DFT results

H$_{2}$B$_{4}$O$_{7}$ [P2$_{1}$] | DFT-r2SCAN | formation energy: -2.17 eV/atom [expt.: H2B4O7 (phase not stated): formation enthalpy -676.5 kcal/mol (298 K)]
Sn$_{2}$C$_{8}$(P$_{2}$O$_{7}$) [R-3] | r2SCAN+rVV10 | formation energy: -1.16 eV/atom
Zr$_{2}$Co$_{3}$Be [R-3m] | DFT-r2SCAN | formation energy: -0.21 eV/atom
Na$_{3}$I$_{6}$Br [C2/m], spin polarisation off | r2SCAN+rVV10 | formation energy: -0.90 eV/atom
Tl2SeO3 [Cm] | DFT-r2SCAN | formation energy: -0.92 eV/atom
Na$_{2}$SnN$_{2}$ [P-3m1] | r2SCAN+rVV10 | formation energy: -0.01 eV/atom
NaZrIrSn [F-43m] | DFT-r2SCAN | formation energy: -0.54 eV/atom
CsCuF$_{3}$ [I4/mcm] | DFT-HSE06 | formation energy: -2.29 eV/atom
rock-salt tantalum monocarbide | r2SCAN+rVV10 | formation energy: -0.72 eV/atom [expt.: formation enthalpy -144.7 kJ/mol (298 K)]
Fe$_{3}$Be$_{2}$Ge [P-3m1] | DFT-r2SCAN | formation energy: 0.05 eV/atom
tongbaite (trichromium dicarbide) | DFT-r2SCAN | formation energy: 0.00 eV/atom [expt.: formation enthalpy -81.1 kJ/mol (298 K, adiabatic oxygen combustion calorimetry)]
Mn$_{7}$PoO$_{12}$ [Im-3] | DFT-r2SCAN | formation energy: -1.84 eV/atom